First-principles data

| crystal | space group | case | experiment | method | atomic volume [Å3/atom] |
|---|---|---|---|---|---|
| CsCl-type AlRh | - | at 1.5 GPa | - | PBEsol | 13.0 |
| WMgBa2Se6 | Fm-3m | - | - | LDA | 25.2 |
| Ni2YB2C | I4/mmm | -1% biaxial strain in the (001) plane | - | r2SCAN | 10.6 |
| FeSi-type AlPd | - | - | - | PBE | 14.7 |
| wurtzite BP | P63mc | - | BP (F-43m): volume = 11.68 Å³/atom (diffraction) | RPBE | 12.0 |
| stishovite (SiO2) | - | - | volume = 7.75 Å³/atom (diffraction) | LDA | 7.7 |
| GeS | P-6m2 | - | GeS (Pnma): volume = 20.48 Å³/atom (diffraction) | revTPSS | 18.2 |
| Mg2CdN2 | P-3m1 | - | - | PET-OMat-S (machine-learned potential) | 13.0 |
| AlSb | F-43m | at 4 GPa | AlSb (F-43m) at ambient pressure: volume = 28.86 Å³/atom (diffraction) | r2SCAN | 27.6 |
| perovskite KMgF3 | Pm-3m | - | volume = 12.70 Å³/atom (diffraction) | PET-OMAD-S (machine-learned potential) | 12.7 |
| tetragonal BaO2 | I4/mmm | +2.4% biaxial strain in the (001) plane | unstrained BaO2 (I4/mmm): volume = 16.33 Å³/atom (diffraction) | vdW-DF2 | 18.9 |
| hafnon (HfSiO4) | - | - | volume = 10.73 Å³/atom (diffraction) | PBEsol | 10.7 |
| rocksalt ScAs | - | - | volume = 20.39 Å³/atom (diffraction) | PET-OMAD-S (machine-learned potential) | 19.8 |
| zincblende InP | F-43m | -1.2% uniaxial strain along [110] | unstrained InP (F-43m): volume = 25.41 Å³/atom (diffraction) | PET-MAD-S 1.6 (machine-learned potential) | 25.6 |
| InNa | Fd-3m | -1.2% biaxial strain in the (001) plane | unstrained InNa (Fd-3m): volume = 24.63 Å³/atom (diffraction) | PBE | 25.5 |
| rocksalt CaTe | Fm-3m | at 6 GPa | CaTe (Fm-3m) at ambient pressure: volume = 31.93 Å³/atom (diffraction) | PET-MAD-S 1.6 (machine-learned potential) | 28.8 |